GeBi2Se2Te2, sheet
functional: DFT-r2SCAN
remark: doubtful
ionization potential (IP): 6.1 eV

Ba2FeNbO6 in #38, (001)-plane biaxial strain: -1%
functional: DFT-PBE
average DOS within approximately ±0.2 eV of the Fermi level: 0.248 states/eV per atom
spin polarisation of the electronic states near the Fermi level: -49.19 %
maximum site-projected spin moment: 3.535 Bohr magnetons
energy relative to the unstrained structure: 2.411 meV/atom
avg. in-plane stress (+ = tension): -2.338 GPa

Mo4ZrN5 in Immm
functional: DFT-PBE
remark: doubtful
lattice constant c: 16.48 Å

Zr3Ga2 in #127, (001)-plane biaxial strain: +1.5%
functional: PET-OMAD-S (machine-learned potential)
atomic volume: 20 A^3/atom
experiment: unstrained Zr3Ga2 (P4/mbm): volume 19.94 Å³/atom (diffraction)